Computed values

ordered Cd₀.₅Mg₀.₅S (P4/mmm, tetragonal)
functional: HSE06
remark: without LO-TO splitting
highest optical phonon frequency at Γ: 275 cm^-1

Mn₆ZnGaSn₄ (P6/mmm, hexagonal)
functional: MACE-MPA-0 (machine-learned potential)
B0: 68 GPa

Se (selenium) (C2/m, monoclinic)
functional: vdW-DF
average volume per atom: 35.9 A^3/atom
lab value: Se (P21/c): volume = 29.81 Å³/atom (299 K, diffraction)

ordered Ta₀.₅Nb₀.₅Cr₂ (I4̄m2, tetragonal)
functional: PET-OMat-S (machine-learned potential)
average volume per atom: 13.9 A^3/atom